First-principles data

[WC] BaAu2Se2 [I4/mmm]: volume per atom = 24.1 Å^3/atom
[PBEsol] VCrCl6, sheet, +0.75% biaxial strain in its plane: workfunction = 5.81 eV
[HSEsol] ordered W0.5Mo0.5PCl [P-6m2]: computed band-gap energy = 0.00 eV
[Stillinger-Weber (force field)] ordered Hg0.5Zn0.5Se [P3m1], +1.2% uniaxial strain along [1-100]: volume per atom = 25.4 Å^3/atom
[PBEsol] Bi2RuAlO6 [P4/mmm]: volume per atom = 11.4 Å^3/atom
[PBE+D3(BJ)] TiSn3S4Se4 [P3m1], -0.75% biaxial strain in the (0001) plane: unit-cell parameter a = 3.656 angstrom, c-axis lattice parameter = 23.79 angstrom, calculated density = 5.114 g/cm3, average nearest-neighbor distance = 2.595 angstrom, shortest Se nearest-neighbour distance = 2.610 angstrom, largest Se–ligand distance in the first coordination shell = 2.683 angstrom
[PBE] titania (TiO2) [Pnma]: min. optical phonon freq. at Γ (imag. as negative) = 19.69 cm⁻¹, average high-frequency dielectric constant = 4.350, isotropically averaged refractive index n(λ → ∞) = 2.086 [expt.: TiO2 (P42/mnm): electronic permittivity = 6.34 (average over crystal directions); TiO2 (anatase, I41/amd): refractive index = 2.554 (at 589 nm)]
[SevenNet-l3i5 (machine-learned potential)] SrCdPF [P4/nmm] (remark: doubtful: it includes the strain energy of another functional's geometry): enthalpy of formation = -1.80 eV/atom
[LDA] ordered Hf0.5Zr0.5SnSe4, sheet, +2.4% uniaxial strain along a shortest lattice vector, other dimensions held: workfunction = 6.06 eV
[PET-MAD-S 1.6 (machine-learned potential)] In2GaTe2Se [Immm]: min. optical phonon freq. at Γ (imag. as negative) = -82.41 cm⁻¹
[PBEsol] RhSn [P63/mmc]: volume per atom = 19.8 Å^3/atom [expt.: RhSn (P213): volume = 16.92 Å³/atom (diffraction)]
[PBE] ordered Ta0.5Nb0.5VO5 [P4] (remark: doubtful): CBM effective mass = 0.93 m0
[CHGNet 0.3.0 (machine-learned potential)] Li4RuCo3O8 [R-3m]: stiffness matrix element C44 = 29.66 GPa, VRH Poisson's ratio = 0.325, polycrystalline longitudinal sound velocity = 5.497 km s⁻¹, transverse acoustic velocity vT in polycrystalline form = 2.798 km s⁻¹, Debye temperature from elastic constants = 455.4 K
[PET-OMat-S (machine-learned potential)] Al3AsSb2 [P3m1], +3% uniaxial strain along [11-20], other dimensions held: E_strained − E_unstrained = 6.988 meV atom⁻¹, uniaxial stress (tension positive) = 2.612 GPa
[PBE] CoTiSn [P63/mmc]: N(E) within ~0.2 eV of EF = 0.880 states/eV per atom
[SevenNet-0 (machine-learned potential)] RuNb3O8 [R-3]: K0 = 223 GPa